Calculated properties

rocksalt cesium chloride was studied in rSCAN, where its calculated band gap equals 5.43 eV. When CsCl (Pm-3m) is measured, the band gap is 8.3 eV.

Within LDA, FeMg2TaO6 (space group Fm-3m) is found to have a calculated band gap of 0.00 eV.

hexagonal boron nitride (biaxially strained by -1% in the (0001) plane) was studied in rev-vdW-DF2, where its calculated band gap equals 3.58 eV. Measurements on unstrained BN (hexagonal layered, P63/mmc) find a band gap of 6.08 eV (two-photon excitation spectroscopy).

Within HSE06@PBE, CdZn2O3 (space group R3) (at 5 GPa) is found to have a calculated band gap of 1.82 eV.

layered perovskite Sr2MoO4 was studied in HSE06, where its calculated band gap equals 0.00 eV. Experimentally, it has a band gap of 0 eV (a metal, no gap).

SnZrSi2O8 (space group P3m1) was studied in PBEsol, where its calculated band gap equals 3.21 eV.

Within PBE0@PBE, SnGeC14 (space group P-4m2) (at 16 GPa) is found to have a calculated band gap of 3.41 eV.

La2Pd2ZnSn (space group Pc) was studied in optB86b-vdW, where its calculated band gap equals 0.00 eV.

niobium pentachloride (NbCl5) (space group I4/m) was studied in r2SCAN+D3(BJ), where its calculated band gap equals 1.96 eV. Experiment gives NbCl5 (C2/m) a band gap of 2.7 eV.

Within r²SCAN, Li2PdH4 (space group I4/mmm) is found to have a calculated band gap of 1.53 eV.

Ta2NbSi6 (space group C222) (uniaxially strained by +2.4% along [010], zero transverse strain) was studied in PBE, where its calculated band gap equals 0.00 eV.

Within HSE06@PBE, ordered GeSe0.5Te0.5 (space group Pmn21) (+2.25% shear, axes [001] and [010]) is found to have a calculated band gap of 0.76 eV.

Within HSE06@PBE, a 2D sheet of ordered Sb2Se1.5Te1.5 (uniaxial strain εxx = +1.5%, x ∥ shortest lattice vector) is found to have a calculated band gap of 0.89 eV.

Within PBE, a 2D sheet of In3Al2GaSe6 (uniaxial strain εxx = +0.75%, x ∥ shortest lattice vector) is found to have a calculated band gap of 1.60 eV.

LiMg (space group P-6m2) (biaxially strained by -0.75% in the (10-10) plane) was studied in PBE, where its calculated band gap equals 0.00 eV.

ordered Ba0.5Sr0.5Cd2Sb2 (space group P2/m) (in the unit cell of BaCaCd4Sb4) was studied in PBE, where its calculated band gap equals 0.00 eV.